Computed values

WC gives the (0001) In2Te surface (#164) (thickness t = 22.1 Å) a work function Φ of 3.7 eV. r²SCAN gives Cd substituting for Cu in ZrAuCu (P-6m2) (1 in 12) an average DOS within approximately ±0.4 eV of the Fermi level of 0.574 states/eV per atom. HSE gives Cd substituting for Ti (site 2 of 2) in La4Ti3O12 (R-3) (1 in 6) a theoretical maximum gap around the Fermi energy of 1.906 eV, a theoretical energy of the lowest unoccupied state relative to the highest occupied state of 1.155 eV, a total spin magnetic moment of the cell of 2 Bohr magnetons and a largest atomic spin magnetic moment of 0.628 Bohr magnetons. In experiments on La4Ti3O12 (R-3), the optical gap is 3.9 eV (at an unstated temperature, from a diffuse-reflectance Tauc plot, on a powder). r²SCAN predicts that IrPdZnSn (#119) has an average DOS within approximately ±0.4 eV of the Fermi level of 0.334 states/eV per atom.